{"compound": "Bi6TeSe5", "space_group": "P3m1", "method": "r2SCAN+D3(BJ)", "computed E_gap [eV]": 0.0}
{"compound": "hexagonal Mo2SSe3", "space_group": "#187", "system": "biaxially strained by +1.5% in the (0001) plane", "method": "GFN1-xTB (tight binding)", "remark": "doubtful: it relaxed to a cell whose proportions differ from the given one's by over 8%", "computed E_gap [eV]": 0.2}
{"compound": "rhombohedral GeSb2Se2Te2", "space_group": "#160", "method": "HSE06", "remark": "doubtful: the k-points may have missed a band edge, or a crossing of bands", "computed E_gap [eV]": 0.4}
{"compound": "vacancy-ordered double perovskite Rb2SnBr6", "space_group": "Fm-3m", "system": "at 4 GPa", "method": "GW (G0W0 from PBE)", "computed E_gap [eV]": 2.3}
{"compound": "rhombohedral Pb2GeSn", "space_group": "#160", "method": "r²SCAN", "computed E_gap [eV]": 0.0}
{"compound": "orthorhombic VMnAl2B2", "space_group": "#38", "system": "(001) biaxial strain, ε_∥ = +2%, ε_⊥ = 0", "method": "GGA-PBEsol", "computed E_gap [eV]": 0.0}
{"compound": "monoclinic CdZnGe2O4", "space_group": "#8", "method": "HSE06@PBE", "computed E_gap [eV]": 2.0}
{"compound": "tetragonal ZrSi3O8", "space_group": "#115", "system": "biaxially strained by +1.5% in the (001) plane", "method": "GGA-PBEsol", "computed E_gap [eV]": 4.8}
{"compound": "tetragonal GeO2 (germanium(IV) oxide)", "space_group": "#119", "method": "r²SCAN", "computed E_gap [eV]": 4.2, "expt.": "GeO2 (amorphous): optical gap = 5.6 eV (absorption edge, fused glass)"}
{"compound": "MgSiV2O8", "space_group": "Amm2", "method": "HSE03", "computed E_gap [eV]": 2.0}
{"compound": "monoclinic CsLuC2O6", "space_group": "#15", "method": "GGA-PBEsol", "computed E_gap [eV]": 4.3}
{"compound": "hexagonal MgIn2GeO6", "space_group": "#187", "method": "LDA", "remark": "doubtful: the gap is so narrow that the bands may be crossed or inverted", "computed E_gap [eV]": 0.1}
{"compound": "monoclinic ZrTi6N7", "space_group": "#12", "system": "biaxially strained by -1.6% in the (001) plane", "method": "r²SCAN", "computed E_gap [eV]": 0.0}
{"compound": "HfZrS4", "system": "two-dimensional structure, +3.6% uniaxial strain along the shortest lattice vector, other dimensions fixed", "method": "LDA", "computed E_gap [eV]": 1.2}
{"compound": "tetragonal Zn5S4Se", "space_group": "#119", "system": "(001) biaxial strain, ε_∥ = +2.4%, ε_⊥ = 0", "method": "r²SCAN", "computed E_gap [eV]": 2.3}
{"compound": "tetragonal CsPbI2Br", "space_group": "#123", "system": "2 GPa", "method": "HSE06@PBE", "computed E_gap [eV]": 1.2}
{"compound": "TiIrO4", "space_group": "Pmmm", "method": "rSCAN", "computed E_gap [eV]": 0.0}
{"compound": "tetragonal Mn2CoCuSb2", "space_group": "#115", "method": "revPBE", "computed E_gap [eV]": 0.0}
{"compound": "monoclinic PtPdNi2Ge4", "space_group": "#6", "system": "biaxially strained by -1% in the (001) plane", "method": "TPSS", "computed E_gap [eV]": 0.0}
{"compound": "trigonal GeBi4Te7", "space_group": "#164", "method": "r²SCAN", "computed E_gap [eV]": 0.6, "expt.": "band gap = 0.21 eV (powder, temperature dependence of resistivity in the intrinsic region)"}
{"compound": "orthorhombic BaZnOS (barium zinc oxysulfide)", "space_group": "#63", "system": "uniaxial [100] strain of -1%", "method": "HSE06", "computed E_gap [eV]": 3.4, "expt.": "unstrained BaZnOS (Cmcm): band gap = 3.9 eV (powder, diffuse reflectance)"}
{"compound": "orthorhombic Nb4CN3", "space_group": "#25", "system": "12 GPa", "method": "GGA-PBEsol", "computed E_gap [eV]": 0.0}
{"compound": "orthorhombic InAlO3", "space_group": "#74", "method": "GGA-PBEsol", "computed E_gap [eV]": 1.8}
{"compound": "monoclinic Mg2GeO2Se2", "space_group": "#8", "method": "HSE06@PBE", "computed E_gap [eV]": 1.6}
{"compound": "tetragonal HfGeZrTiO8", "space_group": "#82", "system": "biaxially strained by +2.4% in the (001) plane", "method": "HSE06", "computed E_gap [eV]": 4.7}
{"compound": "Sn2GeSi", "space_group": "Pmm2", "system": "+1% biaxial strain in the (001) plane", "method": "r²SCAN", "computed E_gap [eV]": 0.0}
{"compound": "trigonal InAl5Sb6", "space_group": "#156", "method": "PBE0", "computed E_gap [eV]": 2.2}
{"compound": "hexagonal Laves phase ScOs2", "method": "GGA-PBE", "computed E_gap [eV]": 0.0, "expt.": "band gap = 0 eV (a metal, no gap)"}
{"compound": "orthorhombic germanium(II) sulfide", "space_group": "#62", "method": "optB88-vdW", "computed E_gap [eV]": 1.4, "expt.": "band gap = 1.65 eV"}
{"compound": "rhombohedral SnSi7C8", "space_group": "#160", "system": "+3.6% shear, axes [0001] and [1-100]", "method": "revTPSS", "computed E_gap [eV]": 0.4}
{"compound": "Sc2GaAlO6", "space_group": "P-6m2", "system": "at 16 GPa", "method": "LDA", "computed E_gap [eV]": 3.8}
{"compound": "trigonal Mg3SSe2", "space_group": "#156", "method": "HSE06@PBE", "computed E_gap [eV]": 3.5}